DFT results

Within r²SCAN, K4LiNp3O12 [Im-3m] is found to have a minimum Np–O interatomic distance of 1.88 Å, a minimum Li–O interatomic distance of 2.37 Å and a minimum K–O interatomic distance of 3.01 Å.

RhIr$_{3}$ [I4/mmm] was studied in r²SCAN, where its CIE 1976 lightness equals 90, its a* equals 0.00, its CIELAB b* equals -1 and its C* equals 1.

NaCoF$_{6}$ [R$\bar{3}$m] was studied in r2SCAN+U, where its minimum Co–F interatomic distance equals 1.75 Å and its minimum Na–F interatomic distance equals 2.62 Å.

Within r²SCAN, W5Si3-type Cr$_{5}$Si$_{3}$ is found to have a mean atomic volume of 12 Å³/atom. As measured, Cr5Si3 (I4/mcm) has a volume of 12.18 Å³/atom (diffraction).

Within r²SCAN, Na$_{6}$Po$_{2}$O [P$\bar{3}$m1] is found to have an O-site V$_{zz}$ of 2.97 ×10²¹ V/m², an oxygen electric field gradient (EFG) asymmetry parameter of 0.00, a magnitude of C$_{Q}$(O) of 1.84 MHz and a highest pure quadrupole resonance frequency of oxygen of 0.551 MHz.

Within r²SCAN, Hf$_{4}$AlSi$_{4}$ [C2/m] is found to have a mean atomic volume of 17 Å³/atom.

Within r²SCAN, Ce$_{2}$RuAl [P6$_{3}$cm] is found to have a minimum Ce–Ru interatomic distance of 2.34 Å and a minimum Ru–Al interatomic distance of 2.67 Å.

Y3IrAl3SnGe [P-6] was studied in r²SCAN, where its worst-axis resistivity scaling figure of merit ρ$_{0}$ × λ equals 39.2 ×10⁻¹⁶ Ω m².

Within r²SCAN, Rh$_{2}$Te [Pnma] is found to have a Te-site V$_{zz}$ of -6.83 ×10²¹ V/m² and a tellurium electric field gradient (EFG) asymmetry parameter of 0.23.

Within r²SCAN, Sc$_{4}$RuAg [P4/mmm] is found to have a formation enthalpy of -0.3 eV per atom.

Within r2SCAN+rVV10, Cs$_{3}$AuCl$_{2}$ [Immm] is found to have an average net Bader charge per Cs atom of 0.83 e, an average net Bader charge per Au atom of -0.78 e and an average net Bader charge per Cl atom of -0.85 e.

LaPtGa2Al [Imm2] was studied in r²SCAN, where its reflectance (λ = 450 nm) equals 48 %, its reflectance (λ = 550 nm) equals 56 %, its reflectance (λ = 633 nm) equals 60 % and its reflectance (λ = 650 nm) equals 61 %.

SrVN$_{2}$ [P2$_{1}$/c] was studied in r²SCAN, where its mean atomic volume equals 15 Å³/atom.

C$_{16}$H$_{10}$ClNO$_{2}$ [P$\bar{1}$] was studied in r2SCAN with spin–orbit coupling, where its spin-splitting energy ΔE (VB) equals 0.00 meV, its spin-splitting coefficient α$_{VB}$ equals 0.00 eV Å, its spin-splitting energy ΔE (CB) equals 0.00 meV and its spin-splitting coefficient α for conduction electrons equals 0.00 eV Å.

Br₄Cs₂I₂Ti [I4/mmm] was studied in r2SCAN+rVV10, where its conduction-band effective mass parallel to the ab plane equals 3.4 m_e and its m$_{e}$* along c equals 1.7 m_e.

FeSi3 [P21/m] was studied in r²SCAN, where its elastic stiffness constant C$_{44}$ equals 86.4 GPa, its elastic stiffness constant C$_{55}$ equals 90.9 GPa, its elastic stiffness constant C$_{66}$ equals 124 GPa, its elastic stiffness constant C$_{15}$ equals -23.6 GPa, its elastic stiffness constant C$_{25}$ equals -4.4 GPa and its elastic stiffness constant C$_{35}$ equals 27.5 GPa.

Within r²SCAN, Sr$_{3}$Ag$_{8}$Al$_{3}$ [C2/m] is found to have a minimum Ag–Al interatomic distance of 2.58 Å and a minimum Sr–Ag interatomic distance of 3.11 Å.

Within r2SCAN+rVV10, Ti$_{2}$AsTe$_{2}$ [R$\bar{3}$m] is found to have a reflectance (λ = 450 nm) of 48 %, a reflectance (λ = 550 nm) of 43 %, a reflectance (λ = 633 nm) of 44 % and a reflectance (λ = 650 nm) of 44 %.

BaAu$_{4}$As$_{2}$ [C2/m] was studied in r2SCAN+rVV10, where its mean atomic volume equals 24 Å³/atom.

RbSrZnF6 [Imma] was studied in r2SCAN shifted to the HSE06 gap, where its refractive index n along [100] at λ = 589 nm equals 1.48, its RI at 589 nm (along b) equals 2.16 and its n$_{c}$(589 nm) equals 2.24.

Within r²SCAN, Sc$_{5}$Sn$_{3}$Se [P6$_{3}$/mcm] is found to have a bulk elastic modulus of 79 GPa.

CaBi2O(BO3)2 [Pnma] was studied in r2SCAN shifted to the HSE06 gap with spin–orbit coupling, where its RI (long-wavelength limit) equals 2.10, its high-frequency relative permittivity equals 4.41, its refractive index at a wavelength of 589 nm equals 2.17, its birefringence Δn at long wavelengths equals 0.126, its refractive-index anisotropy at 589 nm equals 0.144 and its V-number equals 20.

VCrIr$_{3}$ [P$\bar{1}$] was studied in r²SCAN, where its calculated E$_{g}$^SOC equals 0.00 eV.

Pd$_{2}$CuAu$_{4}$ [C2/m] was studied in r²SCAN, where its ⟨ε$_{2}$^inter⟩ (800–2500 nm) equals 20.

La3B2N3 [P2/m] was studied in r²SCAN, where its avg. Bader vol. (La) equals 19.9 Å^3, its avg. Bader vol. (B) equals 9.6 Å^3 and its avg. Bader vol. (N) equals 15.8 Å^3.

Sr2DySbO6 [P21/c] was studied in r²SCAN, where its magnitude of C$_{Q}$(Sb) equals 10.8 MHz and its highest pure quadrupole resonance frequency of antimony equals 2.90 MHz.

Within r²SCAN, BiPO4 [P21/m] is found to have an elastic stiffness constant C$_{11}$ of 91.3 GPa, an elastic stiffness constant C$_{12}$ of 34.1 GPa, an elastic stiffness constant C$_{13}$ of 36.0 GPa, an elastic stiffness constant C$_{22}$ of 183 GPa, an elastic stiffness constant C$_{23}$ of 42.7 GPa and an elastic stiffness constant C$_{33}$ of 112 GPa.

SrMgAu2 [Pnma] was studied in r²SCAN, where its minimum Mg–Au interatomic distance equals 2.69 Å and its minimum Sr–Au interatomic distance equals 3.27 Å.

Mn6NiGaN2 [Fm-3m] was studied in r²SCAN, where its interband imaginary permittivity ε″ at 0.5 eV equals 31, its interband imaginary permittivity ε″ at 0.75 eV equals 29, its interband imaginary permittivity ε″ at 1 eV equals 21, its interband imaginary permittivity ε″ at 1.25 eV equals 17, its interband imaginary permittivity ε″ at 1.5 eV equals 17 and its interband imaginary permittivity ε″ at 2 eV equals 17.

Within r2SCAN+rVV10, LaInBi$_{2}$ [P4/mmm] is found to have a DOS at the Fermi level (SOC included) of 0.50 per eV per atom.

LaNiCuGaSn [P4/nmm] was studied in r²SCAN, where its ε$_{1}$ at 633 nm equals -3.0 and its imaginary part of the dielectric function at 633 nm equals 12.

Within HSE, ordered Cs$_{0.5}$Rb$_{0.5}$GaCl$_{4}$ [R$\bar{3}$] is found to have a calculated E$_{g}$^dir of 6.21 eV and a calculated E$_{g}$^SOC of 6.19 eV.